First-principles data

Formula & Symmetry & Functional & Static ε$_r$ & experiment \\
\hline
manganese(II) selenite & P2$_1$/c & r2SCAN+U and HSE06 & 8.5 & - \\
Ba$_4$Si$_2$Te$_5$Se$_3$ & P1 & r2SCAN and r2SCAN+rVV10 & 12.2 & - \\
CuLu₂B₄O₁₀ & No. 14 & r2SCAN and HSE06 & 10.0 & - \\
BiRhS & P2$_1$3 & DFT (r2SCAN) & 32.1 & - \\
CuAu-ordered copper indium disulfide & - & DFT (r2SCAN) & 12.1 & CuInS2 (I-42d): static permittivity 10.2 (4.2 K, exciton series in photoluminescence) \\
CaBi$_2$HfO$_6$ & R3 & DFT (r2SCAN) & 32.3 & - \\
Ti2FeNiSb2 & R3m & DFT (r2SCAN) & 31.4 & - \\
MgSc$_2$F$_8$ & C2/m & DFT (r2SCAN) & 7.8 & - \\